Calculated properties

compound; space group; case; measured; functional; remark; result
Ca₂MgTeO₆ (011̄); P1̄, #2; -; -; r2SCAN; -; surface energy 0.98 J/m^2
BaNi2B2; I4/mmm; -; -; PBEsol; -; "shear modulus μ 39 GPa; modulus of elasticity 101 GPa"
Ba₂SrIn₂O₆ (001); I4/mmm, #139; -; -; r2SCAN; -; surface energy 0.66 J/m^2
K6W2O9; Fm-3m; -; -; r2SCAN; -; "shear modulus μ 11 GPa; modulus of elasticity 28 GPa"
Sr12Ag4Te15; C2/m; -; -; r2SCAN; -; enthalpy of formation -1.54 eV/atom
Cu₃Ge (111); Pm3̄m, #221; sites: 1; -; RPA, on RPBE's structures; -; E_ads(S) from the RPA -0.91 eV
FeNiSi₄; I4₁/amd, #141; -; -; r2SCAN; -; magnetization M 0.00 Bohr magnetons per atom
LaSiO₃ (100); P2₁/c, #14; -; -; r2SCAN; may be polar; surface energy 1.75 J/m^2
Zr15Co13Bi15; Imm2; neutral Zr vacancy; -; r2SCAN; -; vacancy-induced change in total magnetic moment 0.00 μB
HfNb₃O₆ (101̄1); R3̄, #148; -; -; r2SCAN; -; r2SCAN energy change on adsorption of CH₄ without dissociation -0.36 eV
Ni₈O₇(O₂); R3̄m, #166; -; -; r2SCAN+U+rVV10; -; magnetization M 0.00 Bohr magnetons per atom
SrPdO3; Pnma; -; -; the study of doping limits (r2SCAN, against HSE06's band edges); -; "p-type pinning level E_pin − E_VBM 0.66 eV; n-type pinning energy below the CBM -0.75 eV"
LiCu3N; Pm-3m; -; -; r2SCAN; -; magnetization M 0.00 Bohr magnetons per atom
BaCaBe4N4; P4/nbm; (001) surface; -; r2SCAN; -; VBM depth below vacuum 1.10 eV
MnO₂; Pbca, #61; -; MnO2 (P42/mnm): linear thermal expansion coefficient = 8.53 10⁻⁶/K (powder, 298 to 673 K, high-temperature in situ X-ray diffraction in air); r2SCAN; -; "mean linear thermal expansion coefficient at room temperature within the full quasi-harmonic approximation (r2SCAN) 4.9 10⁻⁶/K; absolute ratio of negative- to positive-Grüneisen mode contributions to thermal expansion at room temperature, calculated with r²SCAN 1 %"
Ag₄Zn₇Al₄SnTe₁₆; P4̄, #81; -; -; HSEsol; -; "calculated E_g^SOC 0.55 eV; D_calc 5.51 g/cm3; decomposition energy ΔE_d (compound minus competing phases) 46 meV/atom"
Al5C3N; P63/mmc; interstitial H; -; the study of a defect (r2SCAN+rVV10, against HSE06's band edges); -; E_f(defect) at E_F = (E_V + E_C)/2 for the most favorable chemical potentials 1.07 eV
Ni₆GaGe₂Sb; P3m1, #156; -; -; r2SCAN; -; bulk modulus 166 GPa
thortveitite-type In₂Ge₂O₇; -; ion: H, by: interstitial, directions: 3; -; a search for hops corrected in HSE06 (with a learned potential, which alone relaxed some or all structures); -; HSE06-calculated migration energy E_m for 3D diffusion of H_i 0.62 eV
Nb₄Te₃Br₅; P1, #1; -; -; r2SCAN+D4; -; enthalpy of formation -0.88 eV/atom
Co3B4; Immm; -; -; r2SCAN; -; "D_calc 6.86 g/cm3; decomposition energy ΔE_d (compound minus competing phases) 137 meV/atom; atomization energy per atom 5.64 eV/atom; N(E_F) 0.31 per eV per atom"
Hf₃Nb₄N₈; P6₃/mmc, #194; -; -; r2SCAN; -; "D_calc 9.86 g/cm3; decomposition energy ΔE_d (compound minus competing phases) -36 meV/atom; atomization energy per atom 7.17 eV/atom"
Nd₄Si₂O₇Te₂S; I4₁/amd, #141; -; -; r2SCAN; 4f levels left out; calculated E_gap 2.56 eV
ScHf₂Ge₄VSe₁₂ (0001); P312, #149; -; -; r2SCAN+rVV10; -; surface energy 0.16 J/m^2